{"formula": "Zn2SSe", "sg": "R3m", "case": "(11-20) surface, 3.9 Å film", "xc": "PBE", "CBM depth below vacuum [eV]": 3.22}
{"formula": "ilmenite LiNbO3", "experimental value": "volume = 11.26 Å³/atom (diffraction)", "xc": "PBE", "volume [A^3/atom]": 11.4}
{"formula": "CoPt", "case": "(11-20) film, about 8 Å thick ({110} on the underlying cubic axes)", "xc": "PBE", "electron work function [eV]": 4.85}
{"formula": "TiMoS2Te2", "sg": "P-6m2", "case": "Bi substituting for Mo, 25% Bi", "xc": "PBE", "average DOS within approximately ±0.4 eV of the Fermi level [states/eV per atom]": 0.603}
{"formula": "gahnite (ZnAl2O4)", "experimental value": "formation enthalpy = -2067 kJ/mol, or -3.06 eV/atom (cubic)", "xc": "PBE", "formation energy from the elements [eV per atom]": -2.58}
{"formula": "Sr2RuSnO6", "sg": "I4/m", "case": "Pb substituting for Sn, 1 in 4", "xc": "PBEsol", "lattice parameter along the a axis [Å]": 5.601, "unit-cell edge length c [Å]": 8.209, "mean distance between the dopant and its 6 nearest neighbours [Å]": 2.212, "change in cell volume per atom [%]": 2.043}
{"formula": "orthorhombic Sr-Ag-Hg compound SrAg2Hg", "sg": "No. 63", "case": "(001) surface, film thickness 3.8 Å", "xc": "RPBE", "average DOS within approximately ±0.2 eV of the Fermi level [states/eV per atom]": 0.477}
{"formula": "Y3LuNi4Sb4", "sg": "P-43m", "xc": "PET-OMat-S (machine-learned potential)", "formation energy from the elements [eV per atom]": -0.90}
{"formula": "tetragonal TaP4 (tantalum phosphide)", "sg": "No. 123", "case": "(101) surface, film thickness 5.4 Å", "xc": "PBE", "average DOS within approximately ±0.2 eV of the Fermi level [states/eV per atom]": 0.441}
{"formula": "Si2N2O", "sg": "Cmc21", "case": "(110) surface, 4.7 Å film", "xc": "LDA", "CBM depth below vacuum [eV]": 3.68}
{"formula": "trigonal Ag-Au compound Ag3Au", "sg": "No. 164", "xc": "LDA", "volume [A^3/atom]": 16.1}
{"formula": "Zr2S3Te", "sg": "P3m1", "case": "under +3% of biaxial strain in the (0001) plane (on the ordered crystal's own axes)", "xc": "PBE+D3(BJ)", "lattice parameter along the a axis [Å]": 3.702, "unit-cell edge length c [Å]": 12.11}
{"formula": "In2GaAl2Sb5", "sg": "R3m", "case": "(11-20) surface, 9.0 Å film", "xc": "PBE", "avg. NN distance rNN [Å]": 2.736, "slab thickness between the outermost nuclei [Å]": 7.818, "smallest interatomic separation [Å]": 2.673}
{"formula": "Ga2PAs", "sg": "C2", "case": "Se substituting for P (site 3 of 3), 1 in 9", "experimental value": "undoped GaP0.5As0.5 (alloy, F-43m): band gap = 2.05 eV", "xc": "PBEsol", "calculated width of the largest electronic gap close to EF [eV]": 0.544, "calculated E_gap (HOMO-LUMO) [eV]": 0.000}
{"formula": "orthorhombic TiSiO4", "sg": "No. 65", "case": "(100) surface, film thickness 9.4 Å", "xc": "PBE", "CBM depth below vacuum [eV]": 6.76}
{"formula": "La4MgOS6", "sg": "P63mc", "case": "neutral S vacancy (3-fold site), 24-atom cell, from the pure elements", "xc": "rev-vdW-DF2", "remark": "doubtful: it includes the strain energy of another functional's geometry", "E_form [eV]": 4.49}
{"formula": "Si-I", "case": "substitutional oxygen, 1 of 54 replaced", "xc": "PBE", "substitution energy E_sub [eV]": -0.20}
{"formula": "trigonal AlInN2 (aluminum indium nitride)", "sg": "No. 156", "xc": "PBE", "remark": "doubtful: the cell and its end members may not have kept one structure", "mixing energy relative to AlN and InN in the P63mc structure [meV/atom]": 126.4}
{"formula": "W2MoSi6", "sg": "Fmmm", "case": "(100) surface, 9.1 Å film", "xc": "PBE", "avg. NN distance rNN [Å]": 2.537, "slab thickness between the outermost nuclei [Å]": 6.923, "smallest interatomic separation [Å]": 2.512}
{"formula": "CdCl2-type NiCl2", "sg": "No. 166", "case": "selenium-on-chlorine substitution, doped with 4.17% selenium and biaxially strained by -2% in the (0001) plane", "xc": "rev-vdW-DF2", "lattice parameter along the a axis [Å]": 3.380, "unit-cell edge length c [Å]": 17.20, "mean distance between the dopant and its 3 nearest neighbours [Å]": 2.375, "change in cell volume per atom [%]": 0.022}
{"formula": "orthorhombic Sn9Si7 (tin silicide)", "sg": "No. 35", "case": "boron-on-silicon substitution (site 4 of 4), doped with 14.3% boron", "xc": "PBEsol+D3(BJ)", "average DOS within approximately ±0.4 eV of the Fermi level [states/eV per atom]": 0.154}
{"formula": "cotunnite-type CaH2", "sg": "Pnma", "case": "(010) surface, 3.5 Å film", "xc": "PBEsol", "slab thickness between the outermost nuclei [Å]": 2.371, "smallest interatomic separation [Å]": 2.241}
{"formula": "cubic Mg-Li-Sn compound MgLiSn", "sg": "No. 216", "case": "(110) surface, film thickness 9.0 Å", "xc": "PBEsol", "electron work function [eV]": 3.83}
{"formula": "cubic GeNiSi", "sg": "No. 216", "case": "(110) surface, film thickness 5.9 Å", "xc": "PBE", "average DOS within approximately ±0.2 eV of the Fermi level [states/eV per atom]": 0.565}
{"formula": "InSb-I", "case": "(110) surface, film thickness 9.2 Å", "experimental value": "ionisation energy = 4.77 eV (single crystal, (110) face, 300 K, p-type, 5e14 cm-3, photoelectric emission)", "xc": "PBEsol", "ionization potential (IP) [eV]": 4.58}
{"formula": "Sb4S3Te3", "sg": "C2/m", "case": "(010) surface, 4.1 Å film", "xc": "PW91", "ionization potential (IP) [eV]": 4.96}
{"formula": "orthorhombic In4PSbAs2", "sg": "No. 25", "xc": "PBEsol", "remark": "doubtful", "θD from elastic constants [K]": 235.1}
{"formula": "orthorhombic W3Ge2Si4", "sg": "No. 42", "case": "(010) surface, film thickness 6.9 Å", "xc": "PBEsol", "average DOS within approximately ±0.2 eV of the Fermi level [states/eV per atom]": 0.711}
{"formula": "monoclinic YSc3In2P5N", "sg": "No. 12", "xc": "PBEsol", "remark": "doubtful: the cell and its end members may not have kept one structure", "mixing energy relative to YSc3In2N6 and YSc3In2P6 in the C2/m structure [meV/atom]": 106.1}
{"formula": "ZrNi5", "sg": "F-43m", "case": "Cu substituting for Ni (16-fold site), 1 in 20", "xc": "optB88-vdW", "remark": "doubtful", "average DOS within approximately ±0.4 eV of the Fermi level [states/eV per atom]": 0.932}
{"formula": "zinc-blende CdTe", "sg": "No. 216", "case": "chlorine-on-tellurium substitution, 1 of 16 replaced", "experimental value": "undoped CdTe (F-43m): band gap = 1.44 eV", "xc": "PBEsol", "remark": "doubtful", "calculated width of the largest electronic gap close to EF [eV]": 0.552}
{"formula": "trigonal In3Al3P3Sb2As", "sg": "No. 157", "case": "(10-10) surface, film thickness 12.6 Å", "xc": "r²SCAN", "specific surface energy [J/m^2]": 0.33}